Calculations on HfGeO$_{4}$ (I4$_{1}$md) with DFT-r2SCAN yield an average electron effective mass of 0.36 mₑ. Calculations on ordered AlP$_{0.5}$As$_{0.5}$ (P$\bar{4}$m2) (-1% (001) biaxial strain) with DFT-PBE yield a m$_{h}$* (harmonic average over directions) of 0.283 mₑ, an elastic strain energy of 1.683 meV atom⁻¹ and a mean in-plane normal stress in the tension-positive convention of -1.228 GPa. Calculations on intermetallic Mo$_{3}$Al (Pm$\bar{3}$m) with vdW-DF2 yield a lowest zone-centre optic mode frequency (negative when imaginary) of 127.2 1/cm. Calculations on B2 CoAl (Pm$\bar{3}$m) (-0.5% (001) biaxial strain) with PET-OMAD-S (machine-learned potential) yield an elastic strain energy of 0.543 meV atom⁻¹ and a mean in-plane normal stress in the tension-positive convention of -1.513 GPa. With DFT-PBEsol, we obtain for zirconium ruthenium carbide (Zr$_{2}$RuC) (P6$_{3}$/mmc) a C$_{33}$ of 352.8 GPa, a C$_{44}$ of 60.86 GPa, a Poisson's ratio (Hill) of 0.311, a speed of sound (longitudinal, polycrystalline) of 6.075 km/s, a v$_{t}$ (polycrystal) of 3.183 km/s and a Debye temperature derived from elastic moduli of 428.0 K. Measurements on HfPtSi (Pnma) find a volume of 15.91 Å³/atom (diffraction). Calculations on HfPtSi (Pnma) with DFT (LDA) yield a cell volume per atom of 15.5 A^3/atom. With DFT-r2SCAN, we obtain for tantalum tungsten molybdenum arsenide (TaWMoAs$_{3}$) (P3m1) (at the lattice parameters of TaWMoP$_{3}$) an out-of-plane (c-axis) ρλ product of 10.72 10⁻¹⁶ Ω m². With vdW-DF-C09, we obtain for L21 ScPt$_{2}$Sn a density of states N(E) averaged over approximately E$_{F}$ ± 0.2 eV of 0.509 states/eV per atom and a Fermi velocity averaged over the Fermi surface of 6.490 10⁵ m/s. With DFT-r2SCAN, we obtain for hafnium niobium nitride (HfNbN) (P4/nmm) a lowest zone-centre optic mode frequency (negative when imaginary) of 121.5 1/cm. With DFT-PBEsol, we obtain for B$_{6}$P (R$\bar{3}$m) (remark: without LO-TO splitting) a top zone-centre optical mode of 1055 1/cm. Calculations on MgGeO$_{2}$ (R$\bar{3}$m) with DFT-r2SCAN yield a crystal density of 4.745 g/cc, an average nearest-neighbor distance of 2.190 Å, a lattice parameter a of 3.123 Å, a cell length c of 16.03 Å and a ⟨d⟩ from the O site to its 6 NNs of 2.249 Å. Calculations on ordered Mg$_{0.5}$Cd$_{0.5}$Se (R3m) (at the lattice parameters of MgZnSe$_{2}$) with HSE06@PBE yield a calculated min. direct gap of 2.521 eV. Experimentally, unstrained GaN (P63mc) has a volume of 11.52 Å³/atom (diffraction). Calculations on wurtzite GaN (P63mc) (-1.6% biaxial strain in the (11-20) plane) with PBE+D3 yield a cell volume per atom of 11.3 A^3/atom. With LAK, we obtain for intermetallic TiVRu$_{2}$ (Fm$\bar{3}$m) a cell volume per atom of 14.4 A^3/atom. Calculations on tantalum molybdenum nitride (TaMo$_{3}$N$_{4}$) (P$\bar{6}$m2) with MACE-MPA-0 (machine-learned potential) yield a lowest zone-centre optic mode frequency (negative when imaginary) of 92.95 1/cm. Calculations on Cu3Au-type PtCu$_{3}$ (P = 3 GPa) with DFT-PBEsol (remark: doubtful) yield an e-ph coupling constant of 0.122 and an electronic mean free path at room temperature of 29.32 nm. With SevenNet-0 (machine-learned potential), we obtain for VTaCP (P$\bar{6}$m2) an E$_{form}$ of 0.02 eV/atom. Calculations on SiSn (P-6m2) (+2.25% biaxial strain in the (0001) plane, other dimensions held) with DFT-r2SCAN yield an elastic strain energy of 13.29 meV atom⁻¹ and a mean in-plane normal stress in the tension-positive convention of 3.325 GPa. Calculations on copper nickel silicide (CuNi$_{2}$Si) (Fm$\bar{3}$m) (at the lattice parameters of LiNi$_{2}$Si) with DFT-r2SCAN yield a density of states N(E) averaged over approximately E$_{F}$ ± 0.2 eV of 0.472 states/eV per atom, a Fermi velocity averaged over the Fermi surface of 6.550 10⁵ m/s and a max. atomic spin moment m$_{s}$ of 0.000 μB. When unstrained MgO (Fm-3m) is measured, the band gap is 7.7 eV (approximate). With DFT-HSE06, we obtain for magnesium oxide (MgO) (-1.5% (001) biaxial strain) a calculated min. direct gap of 6.599 eV. Calculations on ordered Ge$_{0.25}$Si$_{0.75}$ (P3m1) (-2% (0001) biaxial strain) with GW (G0W0 from PBE) yield a calculated E$_{g}$ of 0.84 eV. With DFT-PBEsol, we obtain for cadmium zinc telluride (Cd$_{2}$ZnTe$_{3}$) (I$\bar{4}$m2) a lattice parameter a of 4.481 Å, a cell length c of 19.15 Å, a crystal density of 5.814 g/cc and an average nearest-neighbor distance of 2.727 Å. Calculations on rock salt TiC (uniaxial [111] strain of -0.5%) with GFN1-xTB (tight binding) yield an elastic strain energy of 0.255 meV atom⁻¹ and a uniaxial stress σ (positive in tension) of -1.728 GPa. With DFT-r2SCAN, we obtain for intermetallic TiAgIn$_{2}$ (P3m1) an E$_{form}$ of 0.10 eV/atom.